CdHgZn2S4 (P3m1), (0001)-plane biaxial strain: +3%
functional: DFT-r2SCAN
volume per atom: 23.4 Å3/atom

gamma-Si3N4 (Fd-3m)
functional: WC
volume per atom: 8.4 Å3/atom
experimental value: Si3N4 (P63/m): volume 10.42 Å³/atom (diffraction)

CsSnI2Br (P4/mmm), (001)-plane biaxial strain: +1.6%
functional: MACE-MPA-0+D3(BJ) (machine-learned potential)
volume per atom: 45.8 Å3/atom

GeSi4C5 (I-4)
functional: PBE+D3(BJ)
volume per atom: 10.7 Å3/atom

Sr2OsGaO6 (Fm-3m)
functional: MACE-MPA-0 (machine-learned potential)
remark: not the ground state
volume per atom: 12.5 Å3/atom

Mg3ZnO4 (Pm-3m)
functional: revPBE+U
volume per atom: 9.7 Å3/atom

In2GaAlSb4 (Cm)
functional: DFT-PBE
volume per atom: 33.2 Å3/atom

ScGaN2 (P4/mmm)
functional: DFT-PBE
volume per atom: 10.8 Å3/atom